Simulation summary

rhombohedral cesium potassium silver antimonide (Cs₃K₂AgSb₂) (R3̄m, rhombohedral) by HSE06 hybrid DFT => theoretical band gap 1.5 eV
tetragonal ordered Cd₀.₆Mg₀.₄Te (I4̄m2, tetragonal) by GGA-PBEsol => theoretical band gap 1.3 eV [experiment: Cd0.6Mg0.4Te (alloy, F-43m): band gap 2.35 eV (film, 5 K)]
hexagonal SiC (P6̄m2, hexagonal), -1% uniaxial strain along [11-20] by ωB97X => theoretical band gap 7.2 eV [experiment: unstrained SiC (4H, P63mc): band gap 3.27 eV]
orthorhombic CdCu₂SiSe₄ (Pmn2₁, orthorhombic), -1% uniaxial strain along [100] by HSE06 hybrid DFT => theoretical band gap 1.6 eV
hexagonal Co-Cu compound CoCu₂ (P6̄2m, hexagonal) by r2SCAN meta-GGA => theoretical band gap 0.0 eV
hexagonal Co₆SiGe₂ (P6̄2m, hexagonal) by OFR2 => theoretical band gap 0.0 eV
VTaCN (P-6m2) by HSE06 hybrid DFT => theoretical band gap 0.0 eV
SrCaPt2Ga2 (P-3m1), on the lattice of SrYPt2Ga2 by AM05 => theoretical band gap 0.0 eV
orthorhombic Pt-Cd compound PtCd₂ (Cmcm, orthorhombic), on the lattice of PtAg2 by HISS => theoretical band gap 0.0 eV
orthorhombic Ca₃GeO (Imma, orthorhombic), +0.75% biaxial strain in the (001) plane by HSE03 => theoretical band gap 0.5 eV [experiment: Ca3GeO (Imma): optical gap 0.8 eV (from a Tauc plot for a direct gap, at room temperature, by diffuse reflectance, on a pressed powder)]
orthorhombic GaAl₄N₃O₃ (Pmm2, orthorhombic) by HSE06 hybrid DFT => theoretical band gap 4.6 eV
HgZn3S2Se2 (Pm), +1% uniaxial strain along [100] by DD-PBE0+SOC => theoretical band gap 1.7 eV
InSnSb (F-43m), on the lattice of InSnBi by MS2 => theoretical band gap 0.0 eV
tetragonal barium copper nitride (Ba₂CuN₂) (I4/mmm, tetragonal), on the lattice of Ca2CuN2 by PBEsol+SOC => theoretical band gap 0.0 eV
LaSe2 (Immm), +2.25% biaxial strain in the (010) plane by r²SCAN0+SOC => theoretical band gap 2.7 eV [experiment: LaSe2 (P21/c): band gap 1.06 eV (film, optical transmission)]
orthorhombic Hg₃S₂Se (Pmn2₁, orthorhombic), on the lattice of Cd3S2Se by DFT-LDA => theoretical band gap 0.0 eV
TlCdRhCl6 (P312) by GW (G₀W₀@PBEsol) => theoretical band gap 3.2 eV
trigonal Cu-Ag compound Cu₂Ag (P3̄m1, trigonal) by r2SCAN meta-GGA => theoretical band gap 0.0 eV
cubic V-Nb compound VNb₃ (Fm3̄m, cubic), on the lattice of TiNb3 by r2SCAN meta-GGA => theoretical band gap 0.0 eV
Sr2Br3Cl (P-4m2) by HSE06 hybrid DFT => theoretical band gap 5.3 eV
Ta2Mo2GeSi (P4mm) by HSE06 hybrid DFT => theoretical band gap 0.0 eV
tetragonal ordered Cs₀.₅Rb₀.₅F (P4/mmm, tetragonal) by r2SCAN meta-GGA => theoretical band gap 7.0 eV
orthorhombic ordered BaS₀.₂Se₀.₈ (Immm, orthorhombic), +2.4% uniaxial strain along [010] by DD-RSH-CAM => theoretical band gap 3.5 eV
AlB2-type TiB2 (P6/mmm), -1.5% uniaxial strain along [11-20] by r²SCAN+rVV10 => theoretical band gap 0.0 eV [experiment: unstrained TiB2 (P6/mmm): band gap 0 eV (a metal, no gap)]
MnGaSi (I4/mmm), -1% biaxial strain in the (001) plane by SG4 => theoretical band gap 0.0 eV
trigonal strontium bismuth selenide (SrBi₂Se₆) (P3̄1m, trigonal) by HISS => theoretical band gap 0.0 eV
tetragonal W-Pt-Cd compound WPtCd (P4/nmm, tetragonal) by vdW-DF3-opt1 => theoretical band gap 0.0 eV
rhombohedral calcium hafnium oxide (CaHfO₃) (R3̄c, rhombohedral) by DD-RSH-CAM => theoretical band gap 7.2 eV
tetragonal CuAsO₄ (I4̄, tetragonal) by r2SCAN meta-GGA => theoretical band gap 0.9 eV
wurtsalt ZrZnN₂ by HSE06 hybrid DFT => theoretical band gap 3.2 eV
delafossite GaAgO₂ (R3̄m, rhombohedral), -3% biaxial strain in the (0001) plane by rVV10 => theoretical band gap 0.7 eV [experiment: unstrained GaAgO2 (R-3m): optical gap 2.4 eV (powder, optical onset)]
rhombohedral strontium platinum selenide (Sr₂PtSe) (R3̄m, rhombohedral) by evGW0@r²SCAN => theoretical band gap 2.0 eV